First-principles data

sillimanite (Al<sub>2</sub>O<sub>5</sub>Si) (space group Pnma, orthorhombic)
functional: AM05
calculated largest gap near E<sub>F</sub>: 5.239 eV
calculated energy gap between occupied and unoccupied states: 5.239 eV
observed: band gap = 9.1 eV (single crystal, XPS valence edge plus core-level electron energy loss onset)

Pd2AuZn3 (space group P4/mmm), neutral Zn-on-Pd antisite, 24-atom cell
functional: DFT-PBEsol
density of states within about 0.4 eV of the Fermi energy: 0.329 states/eV per atom

Ag<sub>4</sub>GaSn<sub>3</sub>Sr<sub>2</sub> (space group C222, orthorhombic), antimony-for-tin substitution (4-fold site), 1 in every 9 substituted
functional: DFT-PBEsol
doped-site bond distance d<sub>avg</sub>, averaged over the 4 nearest neighbours: 2.750 Å
volumetric strain based on volume per atom: 0.372 %

Cd<sub>3</sub>MgO<sub>6</sub>Zn<sub>2</sub> (space group Pm, monoclinic), iron-for-zinc substitution (site 1 of 2), 1 in every 4 substituted
functional: r2SCAN+rVV10
remark: doubtful: it includes the strain energy of another functional's geometry
ΔE<sub>sub</sub>: 0.4 eV

CoMoRu<sub>5</sub> (space group P3m1, trigonal), copper-for-ruthenium substitution (site 4 of 10), Cu doping level: 3.33%
functional: DFT-r2SCAN
density of states within about 0.4 eV of the Fermi energy: 0.943 states/eV per atom
spin polarization near the Fermi level: -3.94 %
highest spin moment of any atom: 1.812 μ_B

O<sub>3</sub>SiSr (space group R-3m, rhombohedral)
functional: revTPSS
electron band mass: 0.42 m_0

TiZrTaSe6 (space group R3)
functional: rVV10
density of states within about 0.2 eV of the Fermi energy: 0.461 states/eV per atom

Ag<sub>6</sub>Ba<sub>2</sub>In (space group P-3m1, trigonal)
functional: DFT-HSE06
mean atomic volume: 26 Å³ per atom

Ti4FeZn (space group P4/mmm), (110) surface, 8.3 Å film
functional: MS0
net magnetic moment μ: 0.4 μB per atom

LaPd4Ge2 (space group P42/mnm), (001) surface, 9.8 Å film
functional: DFT-PBEsol
density of states within about 0.2 eV of the Fermi energy: 0.718 states/eV per atom

HNa<sub>2</sub>PZn (010) surface (space group P2<sub>1</sub>/m, monoclinic), thickness t = 9.9 Å
functional: DFT-HSE06
surface energy per unit area: 0.5 J m⁻²

ε-InSe (space group P-6m2), sheet, 2 layers
functional: PBEsol+D3
conduction band minimum below the vacuum level: 4.6 eV
observed: InSe (layered, R3m): electron affinity = 4.45 eV (few layers)

Ge<sub>2</sub>NbSc<sub>2</sub>Ti (001) surface (space group P-4m2, tetragonal), thickness t = 22.0 Å
functional: DFT-HSE06
density of states within about 0.2 eV of the Fermi energy: 0.482 states/eV per atom

LaIrAl (space group Pnma), neutral Al-on-La antisite, 24-atom cell, from the pure elements
functional: PET-OMat-S (machine-learned potential)
defect formation energy: 1.1 eV

CuNbRu<sub>2</sub>Ta<sub>2</sub> (110) surface (space group P4mm, tetragonal), thickness t = 4.3 Å
functional: DFT (LDA)
remark: doubtful: it includes the strain energy of another functional's geometry
surface energy per unit area: 2.6 J m⁻²

ZrPd3 (space group I4/mmm)
functional: DFT (LDA)
density of states within about 0.2 eV of the Fermi energy: 0.390 states/eV per atom
mean Fermi velocity ⟨v<sub>F</sub>⟩: 4.781 10⁵ m/s

BSe<sub>2</sub>Ta<sub>2</sub> (space group R-3m, rhombohedral)
functional: HISS
calculated bandgap energy: 0.0 eV

CoPtRuV (space group Pmmm, orthorhombic), neutral platinum-on-vanadium antisite defect, 32-atom supercell, referenced to the pure elements
functional: MACE-MPA-0 (machine-learned potential)
defect formation energy: 1.6 eV

CaPb<sub>2</sub>Te<sub>3</sub> (space group P-3m1, trigonal)
functional: PET-MAD-S 1.6 (machine-learned potential)
mean atomic volume: 34 Å³ per atom

N<sub>4</sub>TaZr<sub>4</sub> (space group I4/m, tetragonal), neutral tantalum-on-zirconium antisite defect, 36-site supercell
functional: optPBE-vdW
density of states within about 0.4 eV of the Fermi energy: 0.329 states/eV per atom

B<sub>4</sub>MoNb<sub>4</sub>W<sub>3</sub> (space group Cm, monoclinic)
functional: DFT-r2SCAN
density of states within about 0.4 eV of the Fermi energy: 0.298 states/eV per atom
enthalpy of mixing ΔH<sub>mix</sub> from the Cmcm end members NbMoB and NbWB: -0.764 meV/atom

As<sub>2</sub>W (space group C2/m, monoclinic), antimony-for-arsenic substitution (8-fold site), 1 in every 24 substituted
functional: DFT-r2SCAN
density of states within about 0.4 eV of the Fermi energy: 0.379 states/eV per atom

C<sub>2</sub>MoTa (space group P-3m1, trigonal), neutral tantalum-site vacancy, 36-atom supercell, referenced to the pure elements
functional: DFT-PBEsol
defect formation energy: 5.0 eV

Cu<sub>4</sub>La<sub>3</sub>O<sub>2</sub>P<sub>4</sub> (101) surface (space group I4/mmm, tetragonal), thickness t = 3.9 Å
functional: MACE-MPA-0 (machine-learned potential)
surface energy per unit area: 0.9 J m⁻²

Al<sub>2</sub>Co<sub>10</sub>NbPt<sub>2</sub>W (space group Imm2, orthorhombic)
functional: DFT-PBEsol
calculated bandgap energy: 0.0 eV

TiRhP (space group P-62m), (10-10) surface, 16.2 Å film
functional: DFT-PBEsol
calculated bandgap energy: 0.0 eV

F<sub>4</sub>Ir (space group Fdd2, orthorhombic)
functional: DFT-HSE06
remark: doubtful: it includes the strain energy of another functional's geometry
formation energy: -1.5 eV per atom

Ag9ZnIn2 (space group P4/mmm), neutral In vacancy, 24-atom cell
functional: BLYP
density of states within about 0.4 eV of the Fermi energy: 0.284 states/eV per atom

AlIrPdZr (space group F-43m, cubic), neutral aluminum-site vacancy, 32-site supercell
functional: DFT-r2SCAN
density of states within about 0.4 eV of the Fermi energy: 0.506 states/eV per atom

pyrite-type CuS<sub>2</sub>
functional: DFT-r2SCAN
unit-cell edge length a: 5.783 Å
observed: a = 5.79 Å (pyrite)

Br<sub>3</sub>NaSn, chlorine-for-bromine substitution (next to 3 Na and 3 Sn) in a sheet, 1 in every 12 substituted
functional: vdW-DF3-opt1
remark: doubtful: it includes the strain energy of another functional's geometry
ΔE<sub>sub</sub>: -0.2 eV

H<sub>2</sub>SSeY<sub>2</sub> (11-20) surface (space group P-3m1, trigonal), thickness t = 3.8 Å
functional: r2SCAN+rVV10
ionization potential: 6.0 eV